DFT results

Experiment gives Sr2MnO4 (I4/mmm) an ordered moment of 2.42 μB (K2NiF4 type, for Mn, along c, neutron diffraction). With r²SCAN+rVV10, we obtain for tetragonal Sr₂MnO₄ (space group I4/mmm, no. 139) a largest atomic moment of 2.41 μB, a magnetisation of 0.00 T and a lead of parallel spins over the best other order of -74 meV per magnetic atom.
Calculations on monoclinic Ca₄GdO(BO₃)₃ (space group Cm, no. 8) with r2SCAN meta-GGA yield a calculated least direct gap of 4.95 eV.
Calculations on rhombohedral YCoNi₂ (space group R3̄m, no. 166) with DFT (PBEsol) yield a largest atomic moment of 1.35 μB, a magnetisation of 0.30 T, a size of the spin polarisation at Fermi level of 45 % and a lead of parallel spins over the best other order of 41 meV per magnetic atom.
With r²SCAN+rVV10, we obtain for hexagonal Na₂CuBe₃P₃ (space group P6₃/mmc, no. 194) a net moment of 0.00 μB/atom.
With HSE06 hybrid DFT, we obtain for cubic RbCaH₃ (space group Pm3̄m, no. 221) a calculated least direct gap of 4.45 eV.
With r²SCAN+rVV10, we obtain for Y3BiO4Br4 (space group P4mm) a net moment of 0.00 μB/atom.
With DFT (PBE), we obtain for monoclinic TmNi₂B₂ (space group C2/c, no. 15) (non-spin-polarized) an energy of formation of -0.58 eV/atom.
Measurements on LiMnO2 (Pmmn) find an ordered moment of 3.69 μB (for Mn, at 11 K, by neutron diffraction, on a powder). With r²SCAN+U+rVV10, we obtain for LiMnO2 (space group P21/c) a largest atomic moment of 3.36 μB, a magnetisation of 0.00 T and a lead of parallel spins over the best other order of -22 meV per magnetic atom.
Calculations on triclinic Cu₃NiO₄ (space group P1̄, no. 2) with r2SCAN meta-GGA yield a volume of 9.7 Å³/atom.
Calculations on orthorhombic TcMnP (space group Pnma, no. 62) with r2SCAN meta-GGA yield a volume of 13.9 Å³/atom.
In the lab, HgBr2 (Cmc21) shows a volume of 32.73 Å³/atom (diffraction). Calculations on monoclinic HgBr₂ (space group C2/m, no. 12) with r²SCAN+rVV10 yield a volume of 31.6 Å³/atom.
With DFT (PBE), we obtain for tetragonal BaRh₂P₂ (space group I4/mmm, no. 139) a net moment of 0.00 μB/atom.
Calculations on tetragonal Ta₅C₄ (space group I4/m, no. 87) with DFT (PBE) yield a net moment of 0.00 μB/atom.
With r2SCAN meta-GGA, we obtain for hexagonal NaCu₃S₃ (space group P6̄m2, no. 187) (remark: the magnetic order is undecided) a largest atomic moment of 0.34 μB, a magnetisation of 0.09 T and a size of the spin polarisation at Fermi level of 5 %.
With r2SCAN meta-GGA, we obtain for tetragonal LiCa₂FeN₂ (space group P4₂/mcm, no. 132) a calculated band gap of 0.00 eV.
With r2SCAN meta-GGA, we obtain for orthorhombic KNiAs (space group Pnma, no. 62) a calculated band gap of 0.00 eV.
Calculations on triclinic CsAl₂NbO₆ (space group P1̄, no. 2) with r2SCAN meta-GGA yield an energy of formation of -2.94 eV/atom.
With r²SCAN+rVV10, we obtain for trigonal Rb₂PbF₆ (space group P3̄m1, no. 164) an energy of formation of -2.68 eV/atom.
With DFT (PBE), we obtain for Ba2CdBi2 (space group Ibam) a volume of 40.7 Å³/atom.
Calculations on MoSCl (space group P21/m) with r²SCAN+rVV10 yield a density of 4.45 g/cm³, an energy above competing phases of 243 meV/atom and a cohesive energy of 4.36 eV/atom.
Calculations on ThPt2Si2 (space group P4/nmm) with r2SCAN meta-GGA yield an energy of formation of -1.19 eV/atom.
Calculations on sulvanite-type Cu₃TaS₄ with HSE06 hybrid DFT yield a calculated least direct gap of 3.47 eV, a density of 4.79 g/cm³ and an energy above competing phases of -88 meV/atom.
With HSE06 hybrid DFT, we obtain for Cs2ZnSiS4 (space group C2) a calculated band gap of 4.65 eV.
Calculations on cubic RbFeCl₃ (space group I4₁32, no. 214) with r2SCAN meta-GGA yield a volume of 24.7 Å³/atom.
Calculations on monoclinic Ag₂Hf(BO₃)₂ (space group C2/m, no. 12) with r²SCAN+rVV10 yield a net moment of 0.00 μB/atom.
With r²SCAN+rVV10, we obtain for TlCu3Br4 (space group I-42m) a density of 5.96 g/cm³ and a cohesive energy of 2.98 eV/atom.
With DFT (PBE), we obtain for tetragonal LiBa₂AlSi₂ (space group P4̄m2, no. 115) a net moment of 0.00 μB/atom.
With r2SCAN meta-GGA, we obtain for cubic NaSrFe₂O₆ (space group Fm3̄m, no. 225) a density of 4.98 g/cm³, an energy above competing phases of 72 meV/atom, a cohesive energy of 4.74 eV/atom and a states at Fermi level of 0.27 per eV per atom.
With r2SCAN meta-GGA, we obtain for monoclinic Sr₂YbTaO₆ (space group P2₁/c, no. 14) a largest atomic moment of 0.94 μB and a magnetisation of 0.00 T.
With r²SCAN+D4, we obtain for monoclinic P₄S₄ (space group P2₁, no. 4) a net moment of 0.00 μB/atom.
Calculations on tetragonal KMgScF₆ (space group P4mm, no. 99) with r2SCAN meta-GGA yield a volume of 14.6 Å³/atom.
With r2SCAN meta-GGA, we obtain for MoReSi4 (space group P4/mmm) a calculated band gap of 0.00 eV.